With GGA-PBE, we obtain for a neutral Li interstitial in Pb2ZrTiO6 (Amm2) (30-atom cell) (remark: doubtful: the moment doesn't fit the electron count, so bands are partly filled on this k-mesh) a total magnetic moment per cell of 0.850 μB and a largest on-site spin moment of 0.264 μB.

Calculations on the (110) face of beta-Y2Si2O7 (#12) (16.3-Å-thick slab) with GGA-PBEsol yield an IP of 6.35 eV.

Calculations on A15 Nb3Sn with r2SCAN meta-GGA yield a mean atomic volume of 18.6 Å³/atom. In the lab, it shows a volume of 18.42 Å³/atom (diffraction).

Calculations on the (110) surface of Mg3Zn2O5 (I4/mmm) (8.5 Å film) with GGA-PBE yield an IP of 4.86 eV.

With PBEsol+D3(BJ), we obtain for rhombohedral InSbTe3 (#160) (remark: doubtful) an average DOS within approximately ±0.2 eV of the Fermi level of 0.186 states/eV per atom.

Calculations on a neutral Ge vacancy (next to 4 Ge) in Ge2SiC (Cm) (32-atom cell, from the pure elements) with GGA-PBEsol yield a ΔEf of 0.50 eV.

Calculations on SnGe2Si7C2 (Cm) with LAK (remark: doubtful: it includes the strain energy of another functional's geometry) yield a mixing energy relative to Ge3Si7C2 and Sn3Si7C2 in the Cm structure of 2.244 meV/atom.

Calculations on a copper substitutional on magnesium (11-fold site) in hexagonal Mg3Au (#194) (doped at 1 in 24, biaxially strained by -0.8% in the (0001) plane) with GGA-PBE yield an energy of substitution of 0.03 eV.

Calculations on monoclinic MgCd4HgSe4S2 (#8) with LAK yield a computed energy band gap of 1.44 eV.

With AM05, we obtain for the (001) face of rock-salt CdSe (17.0-Å-thick slab) (remark: doubtful: it includes the strain energy of another functional's geometry) a γ_surf of 0.30 J/m².

With r2SCAN meta-GGA, we obtain for the (001) surface of PbSeO3 (P21/m) (6.4 Å film) an IP of 6.03 eV.

With GGA-PBEsol, we obtain for the (11-20) surface of GaAl3As4 (P-3m1) (5.6 Å film) a γ_surf of 0.70 J/m².

Calculations on an isolated sheet of Hf2Se3S with GGA-PBE (remark: doubtful: the cell and its end members may not have kept one structure) yield an alloy formation energy referenced to the corresponding HfS2 and HfSe2 sheets of 1.514 meV/atom.

With r2SCAN meta-GGA, we obtain for the (100) surface of orthorhombic NiGe (Pnma) (10.5 Å film) a work function Φ of 4.74 eV.

Calculations on the (100) surface of CaBGeP (P4/nmm) (10.0 Å film) with GGA-PBEsol yield an average nearest-neighbor distance of 2.195 Å, a height difference between the highest and lowest nuclei in the film of 8.369 Å and a min. internuclear distance of 1.817 Å.

With r2SCAN meta-GGA, we obtain for neutral antisite arsenic on the indium sublattice in trigonal InGaAs2 (#156) (supercell size: 36 atoms) a computed electronic gap between occupied and empty levels of 0.000 eV.